Compound  Space group  System  Theory  Remark  Result  observed
K2SiAs2  Ibam, no. 72  -  r²SCAN+rVV10  -  enthalpy of formation -0.58 eV atom⁻¹  -
PdIn24As7Se24  P1  -  r²SCAN+rVV10  -  theoretical density 5.46 g/cm^3; energy relative to competing phases 56 meV atom⁻¹; cohesive energy 3.29 eV atom⁻¹  -
platinum digermanide  Pnnm, no. 58  (101) surface, sites: 1  RPA, on RPBE's structures  -  RPA adsorption energy of CO -0.60 eV  -
CdPb23O24  Amm2, no. 38  -  HSE06+D3  -  magnetic moment per atom 0.00 μ_B/atom  -
TiNiTeO6  P-31c, no. 163  -  r²SCAN+U  -  maximum atomic magnetic moment μ_max 1.76 Bohr magnetons; magnetisation μ0M 0.00 T; min(E_non-FM) − EFM -4 meV per magnetic atom  -
TiTm2O5  Pnma, no. 62  U: 5, valence: 3  r²SCAN+U, with Tm³⁺ and U = 5 eV  -  position of the highest occupied 4f level (r2SCAN+U) -2.1 eV; energy position of the first unoccupied 4f state from r²SCAN+U 4.3 eV  -
In24MnSi11S36  P1, no. 1  -  r²SCAN+rVV10  -  enthalpy of formation -0.58 eV atom⁻¹  -
CrSc15C8  P3m1, no. 156  -  DFT-r2SCAN  -  maximum atomic magnetic moment μ_max 2.74 Bohr magnetons; magnetisation μ0M 0.11 T; spin polarization ratio at the Fermi energy (absolute value) 24 %; min(E_non-FM) − EFM 64 meV per magnetic atom  -
V3Ta2Si3  I4cm, no. 108  (211) surface  DFT-r2SCAN  -  surface energy σ 2.77 J/m²  -
Os2Zr  P63/mmc, no. 194  -  DFT-r2SCAN  -  average volume per atom 16.7 A^3/atom  volume = 16.57 Å³/atom (diffraction)
BaPd(NO2)4·H2O  P21/c, no. 14  -  DFT-r2SCAN  -  average volume per atom 12.9 A^3/atom  -
Al4ZrC4  P-3m1, no. 164  -  the RPA on formation and cohesion (on r²SCAN's orbitals)  from hcp Zr  formation energy E_f at the RPA level -0.46 eV atom⁻¹  -